crystal	symmetry	theory	remark	ΔHf [eV atom⁻¹]	observed
uranium arsenide	Pm-3m	MACE-MPA-0 (machine-learned potential)	-	-0.56	UAs (Fm-3m): formation enthalpy -1.214 eV/atom (298.15 K, National Bureau of Standards selected thermochemical value)
Sn4MgSe5	I4/m	LAK	-	-0.51	-
NbLi3SeTe3	R3m	MACE-MPA-0+D3(BJ) (machine-learned potential)	-	-0.68	-
Ga4AlP3As2	Imm2	r²SCAN	-	-0.53	-
D019 MoCo3	-	GGA-PBEsol	-	-0.11	formation enthalpy -21.2 kJ/mol (298 K, solid-electrolyte emf data)
Al4CuRu2	R-3m	LDA	doubtful: it includes the strain energy of another functional's geometry	-0.45	-
Pt3AuBi8	R-3	vdW-DF-C09	doubtful: it includes the strain energy of another functional's geometry	-0.09	-
PbCs2F2I4	I4/mmm	HSE	-	-1.44	-
PdSnS4	P2/m	rev-vdW-DF2	-	-0.43	-
CuAg5	P4/mmm	TM	-	0.04	-
Ru7Al3	C2/m	GGA-PBEsol	-	-0.19	-
Hf10PdPt	C2/m	TM	-	-0.21	-